Crystal & Symmetry & Case & Theory & Result & lab value \\
\hline
CdTe (cadmium(II) telluride) & P6$_{3}$/mmc, no. 194 & - & PBE & calculated density 6.902 g cm⁻³; mean distance to the closest neighbouring atom 3.068 Å; lattice constant a 4.326 Å; c lattice constant 7.127 Å; mean Cd-site bond distance (CN = 8) 3.192 Å & CdTe (F-43m): density = 5.86 g/cm³ (300 K) \\
ZrTaSiN & R3m, no. 160 & - & LDA & calculated density 9.249 g cm⁻³; mean distance to the closest neighbouring atom 2.294 Å; lattice constant a 3.237 Å; c lattice constant 18.66 Å; mean Ta-site bond distance (CN = 3) 2.150 Å & - \\
Mg$_{2}$CuCd & Fm$\bar{3}$m, no. 225 & - & PBEsol & calculated density 5.303 g cm⁻³; mean distance to the closest neighbouring atom 2.837 Å; lattice constant a 6.552 Å; mean Cu-site bond distance (CN = 8) 2.837 Å & - \\
SnGe$_{2}$CO$_{8}$ & Cmm2, no. 35 & - & PBEsol & calculated density 5.777 g cm⁻³; mean distance to the closest neighbouring atom 1.662 Å; lattice constant a 5.655 Å; unit-cell parameter b 6.279 Å; c lattice constant 6.540 Å; mean C-site bond distance (CN = 6) 1.883 Å & - \\
ordered Mg$_{0.25}$Cd$_{0.75}$Te & P1, no. 1 & Cm order with 42% unlike pairs & PBEsol & calculated density 5.318 g cm⁻³; mean distance to the closest neighbouring atom 2.800 Å & - \\
MnFeTi4O8 & F-43m & +2% biaxial strain in the (001) plane & PBEsol & calculated density 4.712 g cm⁻³; mean distance to the closest neighbouring atom 1.989 Å; shortest Ti–neighbor distance in the first coordination shell 2.027 Å; first-shell Ti bond distance (max.) 2.052 Å; out-of-plane strain ε$_{⊥}$ for the (001) orientation -2.785 % & - \\
4H-carborundum & P6$_{3}$mc, no. 186 & started as P63mc (form 1) & LDA & calculated density 3.269 g cm⁻³; mean distance to the closest neighbouring atom 1.875 Å; lattice constant a 3.063 Å; c lattice constant 10.03 Å; min. NN distance for Si 1.874 Å & density = 3.22 g/cm³ (4H, 298 K, from lattice parameters), a = 3.081, c = 10.085 Å (4H) \\
perovskite-type CdVO$_{3}$ & - & - & r2SCAN & calculated density 6.601 g cm⁻³; mean distance to the closest neighbouring atom 1.976 Å; lattice constant a 5.334 Å; unit-cell parameter b 7.562 Å; c lattice constant 5.272 Å; min. NN distance for Cd 2.244 Å & a = 5.334, b = 7.523, c = 5.264 Å (X-ray powder diffraction refinement, on the paper's own axes) \\